Simulation summary

We ran vdW-DF3-opt2 on Pr2Te4O11 (space group C2/c) and found that its lattice constant a is 12.710 Å, its lattice constant b is 5.242 Å, its lattice constant c is 16.338 Å and its cell angle β is 106.43 degrees.
When BaMn<sub>2</sub>P<sub>2</sub> (space group I4/mmm, No. 139) is calculated with r²SCAN+rVV10, the bulk modulus is 57 GPa.
When BiTeI (space group P3m1, No. 156) is calculated with BLYP (remark: it relaxed far from the starting structure; the highest polar mode's), the TO phonon at Γ is 135 cm⁻¹.
We ran HSEsol on EuPO4 (space group P21/c) and found that its net moment is 1.00 μB per atom.
As measured, Mn2O3 (Pbca) has a volume of 10.43 Å³/atom (diffraction). We ran HSEsol on Mn<sub>2</sub>O<sub>3</sub> (space group Pbca, No. 61) and found that its volume is 10.1 Å³ per atom.
When Ba2NiWO6 (space group Fm-3m) is calculated with HSEsol, the Debye temperature is 457 K.
When α-Cs3Sb2Cl9 (space group P321) is calculated with optB86b-vdW, the energy of formation is -1.65 eV per atom.
Measurements on CuInTe2 (I-42d) find a band gap of 0.96 eV. When CuInTe2 (space group I-42d) (on the r2SCAN+rVV10 structure) is calculated with r²SCAN0, the calculated band gap is 1.85 eV.
In the lab, CaS (Fm-3m) shows a formation enthalpy of -482 kJ/mol, or -2.5 eV/atom (cubic). We ran SCAN on rock-salt CaS (space group Fm-3m) and found that its energy of formation is -2.47 eV per atom.
When MnGeP2 (space group I-42d) is calculated with vdW-DF2 (remark: in its own antiferromagnetic order), the net moment is 0.00 μB per atom.
When anti-CdCl2-type Y<sub>2</sub>C is calculated with BLYP, the net moment is 0.09 μB per atom.
We ran revPBE on Ba<sub>3</sub>NiTa<sub>2</sub>O<sub>9</sub> (space group P-3m1, No. 164) (remark: in its own antiferromagnetic order) and found that its net moment is 0.00 μB per atom.